Calculated properties

Fe2Rh3Ge in P-3m1 by PBEsol => magnetic moment per atom 1.26 μB/atom
Hf3NbO8 in P-4m2, ε_biax = -0.75% in the (001) plane by rev-vdW-DF2 (remark: doubtful: the average over energy may be far from the value at the Fermi level itself, and can even change the other way) => DOS within ~0.4 eV of E_F 0.313 states/eV per atom
Hf2NbIn in Cmcm by PBEsol => lowest optical phonon frequency at Γ (imaginary shown as negative) 63.01 cm^-1
InGa2TeSe2, nanosheet, +1% in-plane uniaxial strain perpendicular to the shortest lattice vector by LDA (remark: doubtful) => ionization potential (IP) 5.25 eV
K5CuP2 in R-3m by HSE06 => mass density 2.269 g/cc, mean distance to the closest neighbouring atom 2.941 Å, lattice constant a 5.604 Å, lattice parameter c 25.92 Å, P-site bond distance averaged over the first neighbor shell 2.237 Å
ScAl3P4S12Se4 in P1 by r2SCAN => calculated E_g^dir 2.095 eV
minium (lead tetroxide), ε_biax = +1% in the (100) plane by HSE06 => calculated E_g^dir 2.109 eV
FeSn2C6P6 in P-31m by r2SCAN0 => calculated E_g 1.98 eV
Zr3PtPdNiAl3 in P-62m by TM => DOS within ~0.4 eV of E_F 0.488 states/eV per atom
GaSeF in P63mc by PET-MAD-S 1.6 (machine-learned potential) => mean atomic volume 15.9 Å3/atom
BaBi2Al2O7 in R32, -2% [0001] uniaxial strain by PBEsol => calculated E_g 3.25 eV
Co5WSi4 in P4/mmm by PBEsol => compression modulus 245 GPa
ordered NbRuGe0.5Si0.5 in Pmc21 by PBEsol => DOS within ~0.4 eV of E_F 0.677 states/eV per atom
Ir4CuAuZn6 in C2/m, ordered, space group C2/m by r2SCAN+SOC (remark: doubtful) => DOS within ~0.4 eV of E_F 0.246 states/eV per atom
TaHf6 in I4/mmm by mBEEF => enthalpy of formation 0.13 eV/atom
ordered Cu2NiSi0.5Ge0.5O5 in Cm, +2.25% [001] uniaxial strain by OFR2 => magnetic moment per atom 0.34 μB/atom
PtAuAg2 in R-3m, +2.4% uniaxial strain along [0001], other dimensions held by BEEF-vdW => calculated E_g 0.00 eV
CaAuAs in P-62m by PBEsol => ΔE relative to P-6m2 -0.53 meV/atom
Fe3Pt2Ni in C2/m, at 6 GPa by HSE06 => mean atomic volume 13.2 Å3/atom
SrCu2AsF8 in P-1 by TM (remark: doubtful: it includes the strain energy of another functional's geometry) => enthalpy of formation -2.20 eV/atom
gupeiite (triiron silicide) by PBEsol => mean atomic volume 10.6 Å3/atom [experiment: volume 11.34 Å³/atom (diffraction)]
C12H8AgN5O3 in C2, under 3 GPa by rVV10 => calculated E_g 1.44 eV
neptunium disilicide (NpSi2) in C2/c, ε_biax = +4.5% in the (001) plane by PBEsol (remark: doubtful) => E(ε) − E(0) 40.69 meV/atom
TaCu5 in P-62m by rev-vdW-DF2 => enthalpy of formation 0.08 eV/atom